DFT results

B11 CuTi / PBE / mean density of states in a window of roughly ±0.2 eV centred on EF: 0.597 states/eV per atom / average electron speed at the Fermi level: 3.807 10⁵ m/s
tetragonal Al5WNbTi (space group P4/mmm) / revPBE+SOC / mean density of states in a window of roughly ±0.2 eV centred on EF: 0.497 states/eV per atom
γ-MoC (space group P-6m2) / PBEsol / mean density of states in a window of roughly ±0.2 eV centred on EF: 0.212 states/eV per atom / average electron speed at the Fermi level: 5.659 10⁵ m/s / unscreened plasma energy averaged over polarisation directions: 4.296 eV / unscreened plasma energy in the basal plane: 4.458 eV / Drude plasma energy ħω_p along the c axis: 3.951 eV / directionally averaged resistivity–mean free path product: 16.08 10⁻¹⁶ Ω m²
hcp Ag / PBE / mean density of states in a window of roughly ±0.2 eV centred on EF: 0.288 states/eV per atom / average electron speed at the Fermi level: 12.96 10⁵ m/s
C15 TaV2 (space group Fd-3m), at 4 GPa / r2SCAN / mean density of states in a window of roughly ±0.2 eV centred on EF: 1.273 states/eV per atom
tetragonal PtAl2 (space group I4/mmm) / LDA / mean density of states in a window of roughly ±0.2 eV centred on EF: 0.234 states/eV per atom / average electron speed at the Fermi level: 9.703 10⁵ m/s
tetragonal CuPt (space group I4_1/amd) / r2SCAN / mean density of states in a window of roughly ±0.2 eV centred on EF: 0.721 states/eV per atom / average electron speed at the Fermi level: 3.047 10⁵ m/s / unscreened plasma energy averaged over polarisation directions: 4.402 eV / unscreened plasma energy in the basal plane: 4.325 eV / directionally averaged resistivity–mean free path product: 13.30 10⁻¹⁶ Ω m² / ρ0λ within the basal plane: 14.69 10⁻¹⁶ Ω m²
RuAl (space group P-6m2) / PBE+SOC / mean density of states in a window of roughly ±0.2 eV centred on EF: 0.550 states/eV per atom / average electron speed at the Fermi level: 5.981 10⁵ m/s
CsCl-type GaCo / PBE / mean density of states in a window of roughly ±0.2 eV centred on EF: 0.594 states/eV per atom / average electron speed at the Fermi level: 2.614 10⁵ m/s
bcc Rb, -1.6% biaxial strain in the (001) plane / r2SCAN / mean density of states in a window of roughly ±0.2 eV centred on EF: 0.829 states/eV per atom / average electron speed at the Fermi level: 8.175 10⁵ m/s / unscreened plasma energy averaged over polarisation directions: 3.804 eV / unscreened plasma energy in the basal plane: 3.807 eV / Drude plasma energy ħω_p along the c axis: 3.797 eV / directionally averaged resistivity–mean free path product: 26.70 10⁻¹⁶ Ω m² [experiment: unstrained Rb (Im-3m): plasma energy 3.65 eV (from optical plasma edge, core polarisation neglected)]
tetragonal TiSb2 (space group I4/mcm) / PBE (remark: doubtful) / mean density of states in a window of roughly ±0.2 eV centred on EF: 0.261 states/eV per atom
tetragonal AlTa (space group P4/mmm) / vdW-DF / mean density of states in a window of roughly ±0.2 eV centred on EF: 0.373 states/eV per atom / average electron speed at the Fermi level: 5.247 10⁵ m/s
tetragonal Pt2Si, -1.5% biaxial strain in the (001) plane / revPBE / mean density of states in a window of roughly ±0.2 eV centred on EF: 0.244 states/eV per atom / average electron speed at the Fermi level: 10.92 10⁵ m/s / E_strained − E_unstrained: 8.163 meV atom⁻¹ / mean biaxial stress (tension positive): -5.303 GPa
cubic CdTi3C (space group Pm-3m) / r2SCAN / mean density of states in a window of roughly ±0.2 eV centred on EF: 0.679 states/eV per atom
bcc Ta, +3% biaxial strain in the (001) plane / optB88-vdW / mean density of states in a window of roughly ±0.2 eV centred on EF: 1.447 states/eV per atom / average electron speed at the Fermi level: 5.440 10⁵ m/s / unscreened plasma energy averaged over polarisation directions: 8.639 eV / unscreened plasma energy in the basal plane: 8.345 eV / Drude plasma energy ħω_p along the c axis: 9.198 eV / directionally averaged resistivity–mean free path product: 4.296 10⁻¹⁶ Ω m² [experiment: unstrained Ta (Im-3m): plasma energy 7.2 eV (295 K, Drude fit), plasma energy 6.2 eV]
L12 AuAg3 (space group Pm-3m), on the lattice of Ag3In / PBE / mean density of states in a window of roughly ±0.2 eV centred on EF: 0.274 states/eV per atom / average electron speed at the Fermi level: 10.51 10⁵ m/s
cubic AlTi3Ge (space group Pm-3m) / TPSS / mean density of states in a window of roughly ±0.2 eV centred on EF: 0.913 states/eV per atom
tetragonal Al2CuTi (space group P4/mmm) / PBE / mean density of states in a window of roughly ±0.2 eV centred on EF: 0.558 states/eV per atom / average electron speed at the Fermi level: 3.684 10⁵ m/s
LaNi2Si2 (space group I4/mmm) / PBE / mean density of states in a window of roughly ±0.2 eV centred on EF: 0.770 states/eV per atom
tetragonal Cu2LiP2 (space group I4/mmm) / rev-vdW-DF2 / mean density of states in a window of roughly ±0.2 eV centred on EF: 0.195 states/eV per atom
C54 TiSi2, +2% biaxial strain in the (001) plane, other dimensions held / BLYP / mean density of states in a window of roughly ±0.2 eV centred on EF: 0.390 states/eV per atom / E_strained − E_unstrained: 8.944 meV atom⁻¹ / mean biaxial stress (tension positive): 4.569 GPa
trigonal Sn2CuAg (space group P3m1) / WC / mean density of states in a window of roughly ±0.2 eV centred on EF: 0.450 states/eV per atom
cubic Cu2AgGe (space group Fm-3m) / AM05 / mean density of states in a window of roughly ±0.2 eV centred on EF: 0.226 states/eV per atom / average electron speed at the Fermi level: 10.43 10⁵ m/s
trigonal MoWCSi (space group P3m1) / PBE / mean density of states in a window of roughly ±0.2 eV centred on EF: 0.351 states/eV per atom / average electron speed at the Fermi level: 4.286 10⁵ m/s
tetragonal W2N (space group I4_1/amd), on the lattice of Ti2N / PBE / mean density of states in a window of roughly ±0.2 eV centred on EF: 0.721 states/eV per atom
L12 SnPt3 (space group Pm-3m), at 9 GPa / LDA / mean density of states in a window of roughly ±0.2 eV centred on EF: 0.288 states/eV per atom / average electron speed at the Fermi level: 3.300 10⁵ m/s
orthorhombic CoTe2 (space group Pnnm) / RPBE / mean density of states in a window of roughly ±0.2 eV centred on EF: 0.802 states/eV per atom / spin polarization near the Fermi level: -6.93 % / maximum local spin moment: 0.327 μB
cubic AlP3N4 (space group P-43m) / vdW-DF / mean density of states in a window of roughly ±0.2 eV centred on EF: 0.389 states/eV per atom
hexagonal ordered Ta0.5Nb0.5N (space group P-6m2), on the lattice of TaNbC2 / vdW-DF-C09 (remark: doubtful) / mean density of states in a window of roughly ±0.2 eV centred on EF: 0.090 states/eV per atom
orthorhombic Ag2Mo (space group Immm), on the lattice of MoPt2 / BLYP / mean density of states in a window of roughly ±0.2 eV centred on EF: 1.067 states/eV per atom / average electron speed at the Fermi level: 3.012 10⁵ m/s / spin polarization near the Fermi level: 8.58 % / maximum local spin moment: 0.424 μB
cubic Ti (space group Fm-3m), -0.8% biaxial strain in the (111) plane / optB86b-vdW / mean density of states in a window of roughly ±0.2 eV centred on EF: 1.664 states/eV per atom / average electron speed at the Fermi level: 3.548 10⁵ m/s / unscreened plasma energy averaged over polarisation directions: 6.050 eV / unscreened plasma energy in the basal plane: 6.036 eV / Drude plasma energy ħω_p along the c axis: 6.077 eV / directionally averaged resistivity–mean free path product: 5.221 10⁻¹⁶ Ω m² [experiment: unstrained Ti (P63/mmc): plasma energy 2.52 eV (Drude fit by eye to infrared optical constants)]
hexagonal YTe (space group P-6m2) / LDA / mean density of states in a window of roughly ±0.2 eV centred on EF: 1.335 states/eV per atom / average electron speed at the Fermi level: 2.688 10⁵ m/s